Simulation summary

compound & symmetry & case & experiment & functional & result \\
\hline
Pb$_2$TiVSe$_6$ & #25 & - & - & LDA & density 6.649 g/cm³; mean distance to the nearest neighbour 2.461 Å; lattice constant a 4.834 Å; lattice constant b 9.591 Å; lattice constant c 5.317 Å; mean distance from the Se site to its 2 nearest neighbours 2.553 Å \\
Sn$_2$CGe & #156 & - & - & GGA-PBEsol & density 6.170 g/cm³; mean distance to the nearest neighbour 2.338 Å; lattice constant a 3.906 Å; lattice constant c 13.12 Å; mean distance from the Sn site to its first shell of neighbours 2.381 Å \\
SrPbSbI & #160 & - & - & rev-vdW-DF2 & density 5.908 g/cm³; mean distance to the nearest neighbour 3.197 Å; lattice constant a 4.628 Å; lattice constant c 24.71 Å; mean distance from the Sb site to its 6 nearest neighbours 3.185 Å \\
C15 LaIr$_2$ & - & - & a = 7.688 Å (C15 Cu2Mg type) & GGA-PBEsol & density 15.59 g/cm³; mean distance to the nearest neighbour 2.857 Å; lattice constant a 7.640 Å; mean distance from the La site to its 16 nearest neighbours 3.203 Å \\
YPtCu4 & F-43m & - & - & LDA & density 10.95 g/cm³; mean distance to the nearest neighbour 2.563 Å; lattice constant a 6.886 Å; mean distance from the Y site to its 16 nearest neighbours 2.888 Å \\
InGaB$_2$N$_4$ & #6 & - & - & r²SCAN & density 5.162 g/cm³; mean distance to the nearest neighbour 1.620 Å; lattice constant a 5.076 Å; lattice constant b 2.759 Å; lattice constant c 6.202 Å; β of the conventional cell 103.8 ° \\
WReS$_4$ & #164 & - & - & PBE+D3(BJ) & density 8.073 g/cm³; mean distance to the nearest neighbour 2.399 Å; lattice constant a 3.144 Å; lattice constant c 23.95 Å; mean distance from the W site to its 6 nearest neighbours 2.407 Å \\
tetragonal germanium dioxide & - & relaxed from the Pnnm structure & density 6.239 g/cm³ (α, tetragonal, 293 K), a = 4.394, c = 2.852 Å (rutile) & PBE+D3(BJ) & density 6.037 g/cm³; mean distance to the nearest neighbour 1.895 Å; lattice constant a 4.455 Å; lattice constant c 2.900 Å; shortest distance from Ge to another atom 1.895 Å \\
PbGe$_9$ & #44 & - & - & r²SCAN & density 5.854 g/cm³; mean distance to the nearest neighbour 2.482 Å; lattice constant a 4.092 Å; lattice constant b 20.53 Å; lattice constant c 5.813 Å; mean distance from the Pb site to its 4 nearest neighbours 2.679 Å \\
MoWN2 & Imm2 & - & - & GGA-PBE & density 12.46 g/cm³; mean distance to the nearest neighbour 2.172 Å; lattice constant a 2.871 Å; lattice constant b 5.749 Å; lattice constant c 4.972 Å; mean distance from the Mo site to its 6 nearest neighbours 2.200 Å \\
LiInPb$_2$O$_6$ & #25 & - & - & GGA-PBEsol & density 6.992 g/cm³; mean distance to the nearest neighbour 2.073 Å; lattice constant a 3.480 Å; lattice constant b 8.294 Å; lattice constant c 5.201 Å; mean distance from the Pb site to its 5 nearest neighbours 2.132 Å \\
YNbO$_4$ (yttrium niobate) & #113 & - & YNbO4 (β-fergusonite, C2/c): density 5.57 g/cm³ (calculated from cell) & GGA-PBEsol & density 5.244 g/cm³; mean distance to the nearest neighbour 2.004 Å; lattice constant a 4.868 Å; lattice constant c 6.570 Å; mean distance from the Y site to its 6 nearest neighbours 2.240 Å \\
Cu3Au-type VPt$_3$ & - & - & a = 3.87 Å (diffraction) & GGA-PBE & density 17.58 g/cm³; mean distance to the nearest neighbour 2.770 Å; lattice constant a 3.917 Å; mean distance from the Pt site to its 12 nearest neighbours 2.770 Å \\
MgZnCl$_4$ & #65 & - & - & GGA-PBE & density 2.874 g/cm³; mean distance to the nearest neighbour 2.457 Å; lattice constant a 8.529 Å; lattice constant b 8.586 Å; lattice constant c 3.652 Å; mean distance from the Cl site to its 3 nearest neighbours 2.516 Å \\
FeNiAgPb & #99 & - & - & GGA-PBEsol & density 11.33 g/cm³; mean distance to the nearest neighbour 2.689 Å; lattice constant a 3.250 Å; lattice constant c 5.965 Å; mean distance from the Ag site to its 8 nearest neighbours 2.668 Å \\
HfMoVC2 & R3m & - & - & GGA-PBEsol & density 9.827 g/cm³; mean distance to the nearest neighbour 2.114 Å; lattice constant a 3.089 Å; lattice constant c 21.44 Å; mean distance from the Mo site to its 3 nearest neighbours 2.062 Å \\
Hg$_7$S$_6$Se & #44 & - & - & r²SCAN & density 7.459 g/cm³; mean distance to the nearest neighbour 2.571 Å; lattice constant a 4.223 Å; lattice constant b 29.57 Å; lattice constant c 5.972 Å; mean distance from the Hg site to its 4 nearest neighbours 2.587 Å \\
CdBeSeTe & #156 & - & - & GGA-PBE & density 5.237 g/cm³; mean distance to the nearest neighbour 2.485 Å; lattice constant a 4.123 Å; lattice constant c 7.064 Å; mean distance from the Be site to its 4 nearest neighbours 2.451 Å \\
Cu$_2$ZnHfO$_4$ & #164 & - & - & GGA-PBE & density 6.919 g/cm³; mean distance to the nearest neighbour 1.903 Å; lattice constant a 3.235 Å; lattice constant c 11.52 Å; mean distance from the Zn site to its 6 nearest neighbours 2.136 Å \\
AlN & P-6m2 & - & AlN (2H, P63mc): density 3.26 g/cm³ & r2SCAN+rVV10 & density 2.872 g/cm³; mean distance to the nearest neighbour 1.806 Å; lattice constant a 3.128 Å; lattice constant c 5.596 Å; mean distance from the Al site to its 3 nearest neighbours 1.806 Å \\
NiMo & #187 & - & - & GGA-PBEsol & density 9.908 g/cm³; mean distance to the nearest neighbour 2.618 Å; lattice constant a 2.655 Å; lattice constant c 4.245 Å; mean distance from the Mo site to its 12 nearest neighbours 2.637 Å \\
MoSeTe & #164 & - & - & PBE+D3(BJ) & density 7.652 g/cm³; mean distance to the nearest neighbour 2.597 Å; lattice constant a 3.386 Å; lattice constant c 13.22 Å; mean distance from the Mo site to its 6 nearest neighbours 2.625 Å \\
ZrSi$_5$C$_4$Ge$_2$ & #156 & - & - & GGA-PBEsol & density 4.194 g/cm³; mean distance to the nearest neighbour 1.983 Å; lattice constant a 3.276 Å; lattice constant c 18.11 Å; mean distance from the Zr site to its 3 nearest neighbours 2.121 Å \\
Sc$_4$O$_3$S$_3$ & #10 & - & - & r²SCAN & density 3.418 g/cm³; mean distance to the nearest neighbour 2.247 Å; lattice constant a 6.333 Å; lattice constant b 3.348 Å; lattice constant c 7.619 Å; β of the conventional cell 103.0 ° \\
TaTe2 & P63/mmc & - & TaTe2 (phase not stated): density 9.4 g/cm³ (monoclinic) & PBE+D3(BJ) & density 9.438 g/cm³; mean distance to the nearest neighbour 2.785 Å; lattice constant a 3.616 Å; lattice constant c 13.55 Å; mean distance from the Te site to its 3 nearest neighbours 2.785 Å \\
TaSbS$_5$ & #107 & - & - & GGA-PBEsol & density 3.333 g/cm³; mean distance to the nearest neighbour 2.352 Å; lattice constant a 6.060 Å; lattice constant c 12.56 Å; mean distance from the S site to its 2 nearest neighbours 2.570 Å \\
SnZnO$_2$ & #187 & - & - & GGA-PBE & density 5.658 g/cm³; mean distance to the nearest neighbour 2.235 Å; lattice constant a 3.872 Å; lattice constant c 4.885 Å; mean distance from the Sn site to its 5 nearest neighbours 2.318 Å \\
Ca$_2$MgOsO$_6$ & #225 & - & - & GGA-PBEsol & density 5.588 g/cm³; mean distance to the nearest neighbour 2.076 Å; lattice constant a 7.744 Å; mean distance from the Ca site to its 12 nearest neighbours 2.738 Å \\
cubic tin telluride & - & uniaxial strain ε = +2.4% along [110] & unstrained SnTe (cubic, Fm-3m): density 6.45 g/cm³ & r²SCAN & density 6.268 g/cm³; mean distance to the nearest neighbour 3.184 Å; shortest distance from Sn to its first shell of neighbours 3.184 Å; longest distance from Sn to its first shell of neighbours 3.202 Å; mean transverse strain -0.825 % \\
MgAu$_2$SiS$_4$ & #31 & - & - & GGA-PBE & density 5.099 g/cm³; mean distance to the nearest neighbour 2.244 Å; lattice constant a 7.736 Å; lattice constant b 7.505 Å; lattice constant c 6.446 Å; mean distance from the Au site to its 4 nearest neighbours 2.618 Å \\
InGaAs$_2$ & #156 & - & - & GGA-PBEsol & density 5.465 g/cm³; mean distance to the nearest neighbour 2.502 Å; lattice constant a 4.140 Å; lattice constant c 6.845 Å; mean distance from the As site to its 4 nearest neighbours 2.547 Å \\
HfZrPtP & #11 & - & - & GGA-PBE & density 11.33 g/cm³; mean distance to the nearest neighbour 2.609 Å; lattice constant a 5.409 Å; lattice constant b 3.720 Å; lattice constant c 7.673 Å; β of the conventional cell 109.7 ° \\